Crystal & Space group & expt. & Method & Result \\
\hline
Hf$_{2}$Co$_{2}$Sn & Cmmm & - & DFT (r2SCAN) & maximum integrated spin magnetization within an atomic sphere 0.96 Bohr magnetons \\
manganese sulphate (MnSO$_{4}$) & Cmcm & ordered moment 4.8 μB (for Mn, 4.2 K, neutron powder diffraction) & r2SCAN+U & maximum integrated spin magnetization within an atomic sphere 4.24 Bohr magnetons; average spin splitting within 1 eV below the valence band maximum 0.011 eV; average spin splitting within 1 eV above the conduction band minimum 0.010 eV; relative energy of the lowest-lying non-altermagnetic spin structure (lowest altermagnet taken as zero) 0.7 meV per magnetic atom \\
Hg$_{2}$CoBr$_{6}$ & C2/c & - & r2SCAN+U+rVV10 & maximum integrated spin magnetization within an atomic sphere 2.60 Bohr magnetons \\
Mg$_{2}$MnF$_{6}$ & P$\bar{3}$1m & - & r2SCAN+U & maximum integrated spin magnetization within an atomic sphere 4.32 Bohr magnetons \\
PbFe2Cl8 & C2/m & - & r2SCAN+U+rVV10 & maximum integrated spin magnetization within an atomic sphere 3.87 Bohr magnetons \\
BaCr$_{2}$Se$_{4}$ & Pmmn & - & r2SCAN+rVV10 & maximum integrated spin magnetization within an atomic sphere 2.93 Bohr magnetons; average spin splitting within 1 eV below the valence band maximum 0.009 eV; average spin splitting within 1 eV above the conduction band minimum 0.006 eV; relative energy of the lowest-lying non-altermagnetic spin structure (lowest altermagnet taken as zero) 0.1 meV per magnetic atom \\
Cs$_{4}$Mn$_{2}$PdF$_{12}$ & I4$_{1}$/amd & - & r2SCAN+U & maximum integrated spin magnetization within an atomic sphere 3.23 Bohr magnetons; relative energy of the lowest-lying non-altermagnetic spin structure (lowest altermagnet taken as zero) -0.2 meV per magnetic atom \\
VRu$_{6}$Si$_{5}$ & Cmmm & - & DFT (r2SCAN) & maximum integrated spin magnetization within an atomic sphere 1.04 Bohr magnetons \\